DFT results

With PBEsol, we obtain for S₂SnTe₂Ti in C2, monoclinic (remark: without LO-TO splitting) a maximum zone-center phonon frequency (no LO-TO splitting) of 434 cm-1.
Calculations on dicobalt silicide in Fm-3m, cubic ((001) plane strained biaxially by -2%) with r2SCAN yield a volume of 12 Å³/atom. Experimentally, unstrained Co2Si (Pnma) has a volume of 10.89 Å³/atom (diffraction).
With SevenNet-0 (machine-learned potential), we obtain for C₃Lu₂N₆ in C2/m, monoclinic an enthalpy of formation of -0.9 eV atom⁻¹.
With PBEsol, we obtain for cadmium diarsenide in I4₁22, tetragonal a volume of 25 Å³/atom.
With LAK, we obtain for MoRu3Cu2 in P4/mmm (on the lattice of MoPt3Cu2) an average DOS within approximately ±0.2 eV of the Fermi level of 1.434 states/eV per atom.
Calculations on AsC₂Hf₄Sn in P-6m2, hexagonal with PBEsol yield a volume of 16 Å³/atom.
With RS-DDH, we obtain for BiCl₆CsCu₂ in R-3, rhombohedral ([0001] axis strained uniaxially by -2%) a calculated Eg (direct) of 4.620 eV.
With LDA (VWN), we obtain for LuNi3Cu2 in P6/mmm an average DOS within approximately ±0.4 eV of the Fermi level of 0.825 states/eV per atom.
Calculations on LiIrSe2 in P-3m1 with GAM yield a lowest optical phonon frequency at Γ (imaginary shown as negative) of 137.5 cm-1.
Calculations on Ga₃Ge₃SSb₃Se₂ in P31m, trigonal with r²SCAN+D3(BJ)-ATM yield a harmonic mean of the directional hole effective masses of 0.315 m₀, a Γ-point frequency of the computational cell's topmost phonon branch of 299.2 cm-1 and a GeGaSbSe–GeGaSbS mixing energy (P3m1 endmembers as reference) of -1.555 meV atom⁻¹.
With AM05, we obtain for Mo5Pt in Cmmm (on the lattice of V5Pt) an average DOS within approximately ±0.2 eV of the Fermi level of 0.950 states/eV per atom.
Calculations on AgNa₂O₄P in I-42m, tetragonal with PBEsol yield a lowest optical phonon frequency at Γ (imaginary shown as negative) of 57.78 cm-1, a one-third of the trace of the high-frequency dielectric tensor of 2.957, a lattice thermal conductivity at 300 K, averaged over x, y and z of 1.685 W/(m·K), a κL perpendicular to c at 300 K of 1.802 W/(m·K), a lattice thermal conductivity κL along c at 300 K of 1.451 W/(m·K) and a direction-averaged lattice contribution to the thermal conductivity at 300 K with every element isotopically pure of 1.685 W/(m·K).
Calculations on 2H-tungsten disulfide ([11-20] axis strained uniaxially by +2%) with PET-OMAD-S+D3(BJ) (machine-learned potential) yield a volume of 17 Å³/atom. As measured, unstrained WS2 (P63/mmc) has a volume of 17.68 Å³/atom (diffraction).
Calculations on AgScSrTe₃ in Cmcm, orthorhombic with r2SCAN yield a lowest optical phonon frequency at Γ (imaginary shown as negative) of 37.19 cm-1.
Calculations on AsBaNa in P6₃/mmc, hexagonal with HSE06 yield an enthalpy of formation of -0.9 eV atom⁻¹.
With PET-OMat-S (machine-learned potential), we obtain for Ba₄I₄SSe₃ in C2, monoclinic a volume of 41 Å³/atom.
With r²SCAN+rVV10, we obtain for F₂InTl in Imma, orthorhombic an enthalpy of formation of -1.9 eV atom⁻¹.
With mBEEF, we obtain for Ag₂GdSi₂ in I4/mmm, tetragonal an average DOS within approximately ±0.4 eV of the Fermi level of 0.245 states/eV per atom and a maximum local spin moment of 6.895 μB.
With LDA, we obtain for CaF₆MgRb₂ in Fm-3m, cubic (pressure: 3 GPa) a lowest optical phonon frequency at Γ (imaginary shown as negative) of 87.41 cm-1.
Calculations on Pt6AuMn in Fm-3m with SCAN+rVV10 (remark: not the ground state) yield an enthalpy of formation of -0.2 eV atom⁻¹.
Calculations on IrSn₂ in Fm-3m, cubic with mBEEF yield a volume of 21 Å³/atom. In experiments on IrSn2 (Fm-3m), the volume is 21.22 Å³/atom (diffraction).
With HSE06, we obtain for MoS₂Se₂Sn in P-6m2, hexagonal (lattice fixed to that of TiMoS₂Se₂) a calculated electronic band gap of 0.7 eV.
With MACE-MPA-0 (machine-learned potential), we obtain for Ge4TeSe7 in P3m1 a θD^el of 143.3 K.
Calculations on ordered SbScSe₁.₅S₀.₅Te in Cm, monoclinic with r²SCAN+D3(BJ) yield a D_calc of 5.182 g cm⁻³, a mean nearest-neighbour distance of 2.677 Å, a unit-cell parameter a of 19.48 Å, a lattice constant b of 3.935 Å, a unit cell dimension c of 7.199 Å and an angle β between the conventional lattice vectors a and c of 95.37 °.